Calculated properties

Q: What does HSE06+D3 give for BaBiO2I (Pnma, No. 62)?
A: The cell volume per atom is 23.6 Å³/atom.
As measured, BaBiO2I (Cmcm) has a volume of 24.69 Å³/atom (diffraction).

Q: What does r²SCAN0 give for caesium metagermanate (Cs2GeO3) (Cmcm, No. 63)?
A: The cell volume per atom is 22.0 Å³/atom.
Experiment gives Cs2GeO3 (P21/c) a volume of 22.51 Å³/atom (diffraction).

Q: What does r²SCAN+rVV10 give for K2(NO3)(N3) (P-421m, No. 113)?
A: The cell volume per atom is 14.9 Å³/atom.

Q: What does r²SCAN+rVV10 give for Li2PtS2 (Immm)?
A: The cell volume per atom is 18.0 Å³/atom.